Calculated properties

Formula	Space group	System	experiment	Theory	Remark	Result
Zn2SiO4 phase II	-	Mo(Zn) center, 1 in every 16 substituted	-	r2SCAN+rVV10	-	energy of substitution 3.7 eV
V2RhPd2	I4/mmm, tetragonal	(101)-oriented surface, d_slab = 8.0 Å	-	r2SCAN	doubtful	E_vac − EF 4.4 eV
TaSn2SSe5	Cm	sheet, 1 layer	-	rVV10	-	cleavage energy 0.4 J/m²
KFeCl4	P2_1/c, monoclinic	-	-	HSEsol	-	magnetic moment 0.8 μB per atom
Sc8Te	P-62m, hexagonal	(10-10)-oriented surface, d_slab = 7.2 Å	-	LDA	-	E_vac − EF 2.8 eV
SrV2P4O14	P-1, triclinic	-	-	PBE0	-	calculated E_gap (HOMO-LUMO) 4.025 eV; largest single-site spin moment (m_max) 1.651 μB
ScCuOS	R-3m	(11-20) surface, 7.2 Å film	-	HSE06	-	average nearest-neighbor distance 2.104 Å; vertical distance between the film's topmost and bottommost nuclei 6.538 Å; minimum atomic pair distance r_min 1.979 Å
Mn2Co3Al	Cmmm	-	-	HSE06	doubtful: it includes the strain energy of another functional's geometry	ΔHf -0.1 eV atom⁻¹
KAgCl3	C2/c	-	-	BEEF-vdW	doubtful: it relaxed to a cell whose proportions differ from the given one's by over 8%	bulk modulus B0 14 GPa
Au2CuGa2	Fmm2, orthorhombic	-	-	optB88-vdW	-	density of states within about 0.4 eV of the Fermi energy 0.301 states/eV per atom
In3NAsSb	Imm2, orthorhombic	-	-	LDA	-	density of states within about 0.4 eV of the Fermi energy 0.233 states/eV per atom
BiSeI	P2_1/m, monoclinic	free-standing 2D crystal, layer count 3	BiSeI (Pnma): electron affinity = 4.1 eV (film, UPS ionisation energy minus the measured optical gap)	HSE06+D3	-	electron affinity 4.5 eV
Sr3Cu2Fe2As4	P-3m1, trigonal	As(Fe)^0 center, 33-atom supercell	-	PBEsol+DMFT	-	largest screened d-shell local moment in the paramagnetic phase 2.408 μB; largest instantaneous d-shell magnetic moment 2.674 μB
LiRhSe2	P-3m1, trigonal	Ar(i)^0 center, 36-atom supercell	-	r2SCAN	-	calculated largest energy gap near the Fermi level 0.618 eV; calculated E_gap (HOMO-LUMO) 0.618 eV
MgFePO5	P1, triclinic	H(i)^0 center, 32-atom supercell	-	r2SCAN	-	maximum host-atom displacement 0.192 Å
VSiC2	P3m1, trigonal	neutral interstitial vanadium, 48-atom host supercell, chemical potentials taken from the elemental phases	-	r2SCAN	-	E_f 1.0 eV
KMnF3	P2_1/m, monoclinic	(100)-oriented surface, d_slab = 8.8 Å	-	r2SCAN	not the ground state	electron affinity 2.1 eV
MoAs2	C2/m, monoclinic	(010)-oriented surface, d_slab = 9.8 Å	-	HSE06	-	density of states within about 0.2 eV of the Fermi energy 0.357 states/eV per atom
Ti4AuSiN2	P-6m2, hexagonal	Au(i)^0 center, 32-atom supercell	-	PBEsol	-	density of states within about 0.4 eV of the Fermi energy 0.528 states/eV per atom
TiTa2Mo5	I4/mmm, tetragonal	v(Mo)^0 center (next to 8 Mo), 32-atom supercell	-	HSE06	-	density of states within about 0.4 eV of the Fermi energy 0.715 states/eV per atom
La4GeAsS2	P2/m	neutral La vacancy (next to 1 As, 2 Ge and 3 S), 32-atom cell	-	r2SCAN	-	mean outward NN displacement Δr around the defect 0.097 Å; maximum host-atom displacement 0.150 Å
Sc3RhNi2	P4/mmm, tetragonal	(110)-oriented surface, d_slab = 6.6 Å	-	LDA	-	E_vac − EF 3.6 eV
WSiC2	R3m, rhombohedral	(11-20)-oriented surface, d_slab = 4.6 Å	-	LDA	-	density of states within about 0.2 eV of the Fermi energy 0.452 states/eV per atom
TaAlB	Cmcm, orthorhombic	-	-	LDA	-	density of states within about 0.2 eV of the Fermi energy 0.345 states/eV per atom